Q: What does PBEsol give for tetragonal TiTaRe2 (P4mm) (remark: without LO-TO splitting)?
A: The highest Γ-point phonon frequency is 307 1/cm.

Task: estimate the PBEsol result for GePbC2 (P-4m2) (remark: without LO-TO splitting).
Answer: highest Γ-point phonon frequency 632 1/cm

Q: What does PBEsol give for cubic barium chloride (remark: without LO-TO splitting)?
A: The highest Γ-point phonon frequency is 163 1/cm.

Q: What does PBEsol give for rhombohedral AlBN2 (R3m) (-0.5% uniaxial strain parallel to [0001]) (remark: without LO-TO splitting)?
A: The highest Γ-point phonon frequency is 1031 1/cm.

Q: What does MEAM (force field) give for C11b Ti2Pd ((001) in-plane biaxial strain of +0.75%) (remark: doubtful: it relaxed to a cell whose proportions differ from the given one's by over 8%; without LO-TO splitting)?
A: The highest Γ-point phonon frequency is 265 1/cm.

Q: What does PBE give for Ru2P (Fm-3m) (remark: without LO-TO splitting)?
A: The highest Γ-point phonon frequency is 353 1/cm.

Task: estimate the PBEsol result for rock-salt silver chloride (Fm-3m) (under 4 GPa) (remark: without LO-TO splitting).
Answer: highest Γ-point phonon frequency 145 1/cm
As measured, AgCl (Fm-3m) at ambient pressure has a highest zone-centre phonon of 119 cm⁻¹ (25 K, far-infrared reflection).

Q: What does vdW-DF-C09 give for hexagonal close-packed rhenium ((10-10) in-plane biaxial strain of +1.5%) (remark: without LO-TO splitting)?
A: The highest Γ-point phonon frequency is 115 1/cm.

Task: estimate the PBEsol result for rhombohedral ZnInAlO4 (R3m) (remark: without LO-TO splitting).
Answer: highest Γ-point phonon frequency 675 1/cm

Q: What does SevenNet-l3i5 (machine-learned potential) give for AuCu3-type YIn3 (remark: without LO-TO splitting)?
A: The highest Γ-point phonon frequency is 99 1/cm.

Task: estimate the PBE result for rock-salt scandium arsenide (Fm-3m) (under 10 GPa) (remark: without LO-TO splitting).
Answer: highest Γ-point phonon frequency 281 1/cm

Q: What does r2SCAN give for rhombohedral Ru5Pt (R32) (remark: without LO-TO splitting)?
A: The highest Γ-point phonon frequency is 242 1/cm.